DFT results

HgZn2S3 (P3m1, #156), -0.5% equibiaxial strain in (0001) by r2SCAN meta-GGA → strain perpendicular to the (0001) plane 0.340 %
Li3Al2Sb2 (C2/m) by LAK → mean density of states in a window of roughly ±0.2 eV centred on EF 0.230 states/eV per atom
KVOSe (Pmm2, #25) by HSE06 hybrid DFT → maximum site-projected spin moment 1.982 Bohr magnetons
ZrTaAl4 (Imma, #74) by DFT (PBE) → mass per unit volume 6.139 g/cc, mean nearest-neighbour distance 2.783 angstrom, cell parameter a 4.044 angstrom, b 4.064 angstrom, c 25.02 angstrom, average nearest-neighbor distance at the 12-coordinate Zr site 2.950 angstrom
ordered Zr0.5Ti0.5S2 (P-4m2, #115), pressurized to 6 GPa by DFT (PBEsol) → mean atomic volume 17.8 Å^3/atom
SnGeSeTe (Pmn21), +1% uniaxial strain along [001] by HSE06@PBE → computed E_gap 0.61 eV
ordered InP0.5As0.5 (R3m, #160) by PW91 (remark: doubtful: it includes the strain energy of another functional's geometry) → formation energy -0.23 eV atom⁻¹
K2SiO3 (C2/c, #15) by DFT (PBE) (remark: doubtful) → mh* (harmonic average over directions) 3.608 m_0
GeZnO2 (Pmma, #51) by rev-vdW-DF2 → mean atomic volume 15.5 Å^3/atom
B2NP (R3m, #160) by AM05 → computed minimum vertical band gap 1.306 eV
ScFe6Ge6 (P6/mmm, #191) by DFT (PBE) → net magnetization 0.00 μB/atom
GaAlO3 (R-3, #148), pressurized to 4.5 GPa by PET-OMat-S (machine-learned potential) → mean atomic volume 9.2 Å^3/atom
LiInPCl (R3m), at 8 GPa by PBE+D3(BJ) (remark: without LO-TO splitting) → highest phonon wavenumber at q = 0 (without LO–TO splitting) 326 cm⁻¹
rutile TiO2 (P42/mnm), -0.75% biaxial strain in the (001) plane by PET-OMat-S (machine-learned potential) → mean atomic volume 10.6 Å^3/atom [expt.: unstrained TiO2 (P42/mnm): volume = 10.38 Å³/atom (diffraction)]
Fe3Co4PtPd4 (Pmm2, #25), -0.75% equibiaxial strain in (010) by vdW-DF2 → net magnetization 1.43 μB/atom
ordered Hf0.5Ti0.5B (Pmc21, #26), +1% [100] uniaxial strain by PET-MAD-S 1.6 (machine-learned potential) → elastic strain energy 1.453 meV atom⁻¹, uniaxial stress (+ tensile, − compressive) 3.965 GPa
D022 TiAl3, pressurized to 6 GPa by PET-OMAD-S (machine-learned potential) (remark: without LO-TO splitting) → highest phonon wavenumber at q = 0 (without LO–TO splitting) 363 cm⁻¹
LaYScAlO6 (R3), +1.6% biaxial strain in the (10-10) plane by r2SCAN meta-GGA → elastic strain energy 5.427 meV atom⁻¹, mean in-plane normal stress in the tension-positive convention 4.744 GPa
AgAuReCl6 (R3) by DFT-LDA → maximum site-projected spin moment 1.584 Bohr magnetons
LiMnF3 (R-3, #148), -0.5% equibiaxial strain in (11-20) by PET-OMat-S (machine-learned potential) → elastic strain energy 0.167 meV atom⁻¹, mean in-plane normal stress in the tension-positive convention -0.429 GPa
Zn2NI, 2D slab by PBE0@PBE → computed minimum vertical band gap 2.438 eV
baddeleyite (ZrO2), +2% [010] uniaxial strain by HSE06@PBE → computed E_gap 5.61 eV [expt.: unstrained ZrO2 (P21/c): band gap = 5.5 eV]
perovskite BaZrS3, +3% equibiaxial strain in (100) by r2SCAN meta-GGA → cell parameter a 8.495 angstrom, b 4.017 angstrom, c 14.87 angstrom, mass per unit volume 4.250 g/cc, mean nearest-neighbour distance 2.675 angstrom, minimum distance from Ba to its nearest neighbors 3.203 angstrom [expt.: BaZrS3 (Pnma): a = 7.061, b = 9.977, c = 7.014 Å (powder XRD, on the paper's own axes)]
ordered Sn0.4Si0.6 (Imm2, #44) by LAK (remark: doubtful: it includes the strain energy of another functional's geometry) → formation energy 0.21 eV atom⁻¹
TaNbO5 (P2/m, #10), -0.5% equibiaxial strain in (100) by r2SCAN meta-GGA → mean atomic volume 12.3 Å^3/atom
MnPtNi6 (P4/mmm, #123) by DFT (PBEsol) → mean density of states in a window of roughly ±0.2 eV centred on EF 1.477 states/eV per atom, DOS spin polarization near EF -40.20 %, maximum site-projected spin moment 3.074 Bohr magnetons
SnGeSi2O8 (Pm, #6), +2.4% [001] uniaxial strain by r2SCAN meta-GGA → me* 0.36 m_0
ScBAl2N4 (Pm) by DFT (PBEsol) → mean atomic volume 9.9 Å^3/atom
InBN2 (P-4m2, #115) by DFT-LDA → Debye temperature from elastic constants 668.5 K
LaLuAl2O6 (I-42m, #121) by r2SCAN meta-GGA → mh* (harmonic average over directions) 1.114 m_0
FePt2Ni (P4/mmm, #123), +1.2% [001] uniaxial strain by DFT (PBE) → net magnetization 1.07 μB/atom
ScZn2Te3F (P-6m2, #187) by r2SCAN meta-GGA → formation energy -1.15 eV atom⁻¹